Calculated properties

GeSiC2 (P-4m2), (001)-plane biaxial strain: +3%
functional: MACE-MPA-0 (machine-learned potential)
cell volume per atom: 11.8 Å^3/atom

YRhPdIn (F-43m)
functional: DFT (LDA)
cell volume per atom: 17.6 Å^3/atom

magnesium mercury sulfide Mg3HgS4 (P-43m)
functional: MACE-MPA-0 (machine-learned potential)
cell volume per atom: 24.1 Å^3/atom

rhombohedral perovskite CsGeI3
functional: WC
cell volume per atom: 40.2 Å^3/atom
measured: volume 42.79 Å³/atom (293 K, diffraction)

intermetallic PdAuNiSn2 (P3m1)
functional: DFT-PBEsol
cell volume per atom: 18.0 Å^3/atom

Co2AgAl (P3m1), +1% uniaxial strain along [1-100]
functional: DFT-PBEsol
cell volume per atom: 13.1 Å^3/atom

intermetallic NbAuAl (I4mm)
functional: rSCAN
cell volume per atom: 16.6 Å^3/atom

tungsten molybdenum nitride WMo3N4 (Pmm2)
functional: DFT-PBEsol
cell volume per atom: 9.9 Å^3/atom